First-principles data

Formula	Space group	System	Theory	Refractive index at λ = 589 nm from the Bethe–Salpeter equation	measured
Mg3Ga2O6	No. 160	biaxial ε∥ = -1.6%, (0001) plane	G0W0+BSE	1.820	-
GaAl2N3	P-3m1	-	HSE06+BSE	2.497	GaAl2N3 (alloy, P63mc): refractive index 2.211 (film, along c, prism coupling at 632.8 nm)
ZnSc2O4	No. 227	-	HSE06+BSE	2.128	-
ordered SrBr0.75Cl1.25	No. 6	-	HSE06+BSE	1.861	-
PbAl2Si2O8	No. 147	-	HSE06+BSE	1.842	-
rhombohedral double perovskite Ba2BiTaO6	-	-	HSE06+BSE	2.452	-
NaBaSF	No. 129	-	HSE06+BSE	2.131	-
HZnOF	Pnma	+1.5% shear strain between [100] and [010]	HSE06+BSE	1.723	-
SrMg2O3	No. 71	-	HSE06+BSE	1.901	-
Sr2SiO4	No. 139	-	HSE06+BSE	2.001	Sr2SiO4 (P21/c): refractive index 1.756 (at 589 nm, greatest principal value, immersion)
MgLu2GeO6	R3	+2.4% biaxial strain in the (0001) plane, other dimensions held	HSE06+BSE	2.063	-
anatase-type SnO2	I41/amd	-	HSE06+BSE	1.985	SnO2 (tetragonal, P42/mnm): refractive index 1.997 (293 K)
cubic CaSiO3 perovskite	-	biaxial ε∥ = +1.5%, (110) plane	HSE06+BSE	1.947	unstrained CaSiO3 (phase not stated): refractive index 1.61
spinel CdAl2O4	-	applied [110]–[001] shear of +4.5%	G0W0+BSE	1.882	-
AlB2N3	No. 8	biaxial ε∥ = +2%, (001) plane	HSE06+BSE	2.334	-
AgAlS2	No. 166	-3.6% axial strain in the [1-100] direction	HSE06+BSE	2.934	unstrained AgAlS2 (chalcopyrite, I-42d): refractive index 2.3
ordered Ga0.25Al0.75N	No. 38	+2% axial strain in the [100] direction	G0W0+BSE	2.251	-
Li2PbGeS4	No. 121	-	HSE06+BSE	3.120	-
ordered Ga0.5Al0.5N	No. 129	applied [110]–[001] shear of +1.5%	HSE06+BSE	2.482	-
SrTe	P63/mmc	+2.4% uniaxial strain along [11-20]	G0W0+BSE	2.549	unstrained SrTe (Fm-3m): refractive index 2.367 (at 656 nm)
BeGa2SiN4	No. 121	lattice parameters set to BeAl2SiN4 values	HSE06+BSE	2.290	-
Ba2SrHf3O9	No. 164	-	HSE06+BSE	2.093	-
2H delafossite AgAlO2	-	+2% axial strain in the [0001] direction	HSE06+BSE	2.494	-
Al2O3	No. 194	under an applied pressure of 8 GPa	HSE06+BSE	1.770	Al2O3 (sapphire, R-3c) at ambient pressure: refractive index 1.77 (visible)